Simulation summary

When Mg2C3 [C2/m, No. 12] is calculated with DD-RSH-CAM, the calculated largest energy gap near the Fermi level is 2.611 eV and the calculated HOMO-LUMO energy gap ΔEHL is 2.611 eV.

When a Mo-for-Ge substitution (Mo_Ge) in Ge2As2Te5 [P-3m1, No. 164] (1 out of 8) is calculated with hybrid DFT (HSE06) (remark: doubtful: the moment doesn't fit the electron count, so bands are partly filled on this k-mesh), the calculated largest energy gap near the Fermi level is 0.400 eV, the calculated HOMO-LUMO energy gap ΔEHL is 0.000 eV, the total spin magnetic moment of the cell is 3 μ_B and the highest spin magnetic moment among all atomic sites is 2.428 μ_B.

When a neutral S monovacancy (V_S) in Se2S [P2_1, No. 4] (periodic cell with 48 atoms) is calculated with DFT-LDA, the calculated largest energy gap near the Fermi level is 0.657 eV and the calculated HOMO-LUMO energy gap ΔEHL is 0.657 eV.

When a N-for-O substitution (N_O) (site 5 of 5) in Bi2Cs2O5 [P1, No. 1] (10% N doping) is calculated with hybrid DFT (HSE06) (remark: doubtful: the result may have an error that comes from the set-up or the analysis), the calculated largest energy gap near the Fermi level is 1.225 eV.

We ran DD-r2SCANH on a neutral N interstitial in Ba2ZnNAs [P21/m] (30-atom cell) and found that its calculated largest energy gap near the Fermi level is 1.271 eV, its calculated HOMO-LUMO energy gap ΔEHL is 1.271 eV, its total spin magnetic moment of the cell is 1 μ_B and its highest spin magnetic moment among all atomic sites is 0.229 μ_B.

We ran hybrid DFT (HSE06) on Sr3Al2MoO9 [P-3m1] and found that its calculated largest energy gap near the Fermi level is 2.974 eV and its calculated HOMO-LUMO energy gap ΔEHL is 2.634 eV.

We ran r2SCAN+rVV10 on a Cs-for-Ba substitution (Cs_Ba) (10-fold site) in Ba4OBr6 [P6_3mc, No. 186] (1 out of 16) and found that its calculated largest energy gap near the Fermi level is 4.194 eV and its calculated HOMO-LUMO energy gap ΔEHL is 0.591 eV.

When a neutral Ca monovacancy (V_Ca) in CdCa2I6 [P-31m, No. 162] (periodic cell with 27 atoms) is calculated with GW (G0W0 from r2SCAN), the calculated largest energy gap near the Fermi level is 1.914 eV and the calculated HOMO-LUMO energy gap ΔEHL is 1.649 eV.

We ran GW (G0W0 from r2SCAN) on a neutral Pb interstitial (Pb_i) in SnPb3MgS5 [Cm, No. 8] (periodic cell with 30 atoms) and found that its calculated largest energy gap near the Fermi level is 0.682 eV and its calculated HOMO-LUMO energy gap ΔEHL is 0.682 eV.

When a Sn-for-Pt substitution (Sn_Pt) in a sheet of PtTe2 (1 out of 12) is calculated with HISS, the calculated largest energy gap near the Fermi level is 1.217 eV and the calculated HOMO-LUMO energy gap ΔEHL is 1.217 eV.

When MnUBa2O6 [Fm-3m, No. 225] is calculated with ωB97X (remark: doubtful), the calculated largest energy gap near the Fermi level is 6.769 eV.

We ran WC on Mg2Zn3SSe4 [R3m] and found that its calculated largest energy gap near the Fermi level is 1.686 eV and its calculated HOMO-LUMO energy gap ΔEHL is 1.686 eV.

We ran hybrid DFT (HSE06) on a Mo-for-Ir substitution (Mo_Ir) in IrCa4O6 [R-3c, No. 167] (1 out of 4) and found that its calculated largest energy gap near the Fermi level is 2.144 eV, its calculated HOMO-LUMO energy gap ΔEHL is 0.734 eV, its total spin magnetic moment of the cell is 1 μ_B and its highest spin magnetic moment among all atomic sites is 0.665 μ_B.

When a Pd-for-Ni substitution (Pd_Ni) in O1-NiO2 (1 out of 18) is calculated with DFT (PBEsol), the calculated largest energy gap near the Fermi level is 0.775 eV and the calculated HOMO-LUMO energy gap ΔEHL is 0.775 eV.

We ran r2SCAN0 on Zn substituting for Ni in wolframite-type NiMoO4 [P2/c] (1 in 4) (remark: not the ground state) and found that its calculated largest energy gap near the Fermi level is 4.246 eV, its calculated HOMO-LUMO energy gap ΔEHL is 4.246 eV, its total spin magnetic moment of the cell is 6 μ_B and its highest spin magnetic moment among all atomic sites is 1.775 μ_B. Experimentally, undoped NiMoO4 (P2/c) has a band gap of 1.7 eV (polycrystal, 295 K, optical reflectance edge).

We ran hybrid DFT (HSE06) on Ga6InSb7 [P1, No. 1] (remark: doubtful: the cell isn't fully relaxed) and found that its calculated largest energy gap near the Fermi level is 0.868 eV and its calculated HOMO-LUMO energy gap ΔEHL is 0.868 eV.